Computed values

cubic CsK₂Sb, at 6 GPa by DFT-PBEsol → cell volume per atom 30.6 Å^3/atom
rock-salt BaS (Fm3̄m, no. 225), under biaxial strain of +1% in the (001) plane by DFT (r2SCAN) → cell volume per atom 33.7 Å^3/atom; vs measured: unstrained BaS (Fm-3m): volume = 32.58 Å³/atom (diffraction)
LaNi2Si2 (I4/mmm) by DFT (LDA) → cell volume per atom 15.5 Å^3/atom
Ga2AlN3 (P3m1) by TPSS → cell volume per atom 11.3 Å^3/atom